compound	symmetry	case	measured	functional	remark	result
SSb2Te2	-	bismuth dopant on a tellurium site (site 1 of 4) in a sheet, 1 in 8	-	DFT-r2SCAN	-	lattice constant a 4.156 Å; height between the outermost atoms 7.612 Å; mean distance from the doped site to its 3 nearest neighbours 3.020 Å
ordered BaS0.25Se0.75	R-3m	(11-20) surface plane, 4.6 Å film	-	SOGGA	doubtful: it includes the strain energy of another functional's geometry	surface energy 0.5 J/m2
Al4CoCu	P3m1	neutral copper-on-aluminum antisite (next to 6 Al, 3 Co and 3 Cu), 24-atom cell, from the pure elements	-	DFT-PBEsol	-	formation energy 0.6 eV
Cu3AuLi16	I4/m	-	-	DFT-PBEsol	-	volume 16 Å³/atom
CaIrZn2	Cmcm	-	-	DFT-PBEsol	-	volume 18 Å³/atom
HgSeTeZn	P3m1	neutral zinc vacancy (next to 3 Se and 1 Te), 32-atom cell, from the pure elements	-	r²SCAN+SOC	-	formation energy 2.2 eV
Cd2SSe2Zn	Cmc21	(110) surface plane, 18.6 Å film	-	DFT (LDA)	-	electron affinity 5.0 eV
Mg2SiO4	Cmc21	Re substituting for Mg (4-fold site), 1 in 12	-	DFT-r2SCAN	doubtful	largest spin moment on one atom 1.647 μB
Cu5In4Ni3	P-3m1	-	-	PET-OMat-S (machine-learned potential)	-	lowest optical phonon at the zone centre (negative if imaginary) 24.98 cm⁻¹
CGa2V6	I4/mmm	(101) surface plane, 17.6 Å film	-	DFT-HSE06	-	work function 4.3 eV
AuRuTa	I4mm	nickel dopant on a gold site, 1 in 9	-	optPBE-vdW	-	substitution energy 0.2 eV
Ag2GeHgS2Te2	Fmm2	neutral mercury vacancy, 32-atom cell	-	DFT-r2SCAN	-	density of states within about 0.4 eV of the Fermi level 0.301 states/eV per atom
CuSO4	P21/m	sheet, 3 layers	-	HSE06+D3(BJ)	not the ground state	ionization energy 9.0 eV
SeSn	I4/m	(110) surface plane, 12.1 Å film	SeSn (orthorhombic (GeS-type, Pnma)): electron affinity = 4.03 eV ((100) face, photoemission plus optical absorption)	DFT-PBEsol	-	electron affinity 4.2 eV
hcp Ru	P63/mmc	-	a = 2.7 Å (hex)	DFT-r2SCAN	-	lattice constant a 2.707 Å; lattice constant c 4.272 Å
GeMn4S8	-	(001) film, about 14 Å thick (on the ordered crystal's own axes), with Te for the outermost S	-	optB88-vdW	doubtful	work function 3.9 eV
Si3Ta5	Fmmm	cobalt dopant on a silicon site (site 1 of 3), 1 in 12	-	PET-OMat-S (machine-learned potential)	-	substitution energy 1.4 eV
INaO6Pb2	P21/c	fluorine dopant on an oxygen site (site 3 of 3), 1 in 24	-	HSE12	-	theoretical widest gap near the Fermi level 2.171 eV; theoretical gap between filled and empty levels 2.171 eV; net spin moment of the cell 1 μB; largest spin moment on one atom 0.192 μB
As2In7P2Sb3	I-4m2	neutral antimony vacancy (site 2 of 2), 28-atom cell, from the pure elements	-	r²SCAN+SOC	doubtful: it includes the strain energy of another functional's geometry	formation energy 2.5 eV
Ba3PoSe2	P-3m1	(10-10) surface plane, 12.3 Å film	-	optB88-vdW	-	electron affinity 3.1 eV
Ag2AsS4Zn	I-4	neutral silver vacancy (site 1 of 2), 32-atom cell, from the pure elements	-	DFT (LDA)	doubtful: it includes the strain energy of another functional's geometry	formation energy 0.7 eV
Al3Ti	-	(111) film, about 9 Å thick	-	LDA (VWN)	-	density of states within about 0.2 eV of the Fermi level 0.431 states/eV per atom
BeCl3Rb	Cmc21	(010) surface plane, 13.7 Å film	-	PET-OMAD-S (machine-learned potential)	-	surface energy 0.1 J/m2
Pb6STe5	P-3m1	(10-10) surface plane, 3.9 Å film	-	DFT-PBEsol	-	electron affinity 4.2 eV
AuNb6Ru	Pm-3	neutral gold-on-ruthenium antisite, 32-atom cell	-	DFT (LDA)	-	density of states within about 0.4 eV of the Fermi level 0.939 states/eV per atom
Au2Sn3	R-3c	(10-10) surface plane, 8.4 Å film	-	DFT-r2SCAN	-	work function 4.2 eV
CaPt3P	C2/m	-	-	DFT-r2SCAN	-	lattice constant a 8.037 Å; lattice constant b 8.037 Å; lattice constant c 5.446 Å
Hf3NZn3	Fd-3m	antimony dopant on a hafnium site, 1 in 12	-	DFT-r2SCAN	-	lattice constant a 12.03 Å; mean distance from the doped site to its 2 nearest neighbours 2.780 Å; change in volume per atom 2.139 %
CuGaY2	P4/mmm	(110) surface plane, 12.1 Å film	-	r²SCAN+SOC	-	surface energy 1.1 J/m2
F4NiSr	Cmc21	(010) surface plane, 7.2 Å film	-	DFT-HSE06	not the ground state	surface energy 0.4 J/m2
BaIn5Y4	P4/mmm	-	-	r²SCAN+SOC	-	volume 29 Å³/atom
pyrite-type O2Rh	-	-	-	DFT-HSE06	-	density of states within about 0.4 eV of the Fermi level 0.572 states/eV per atom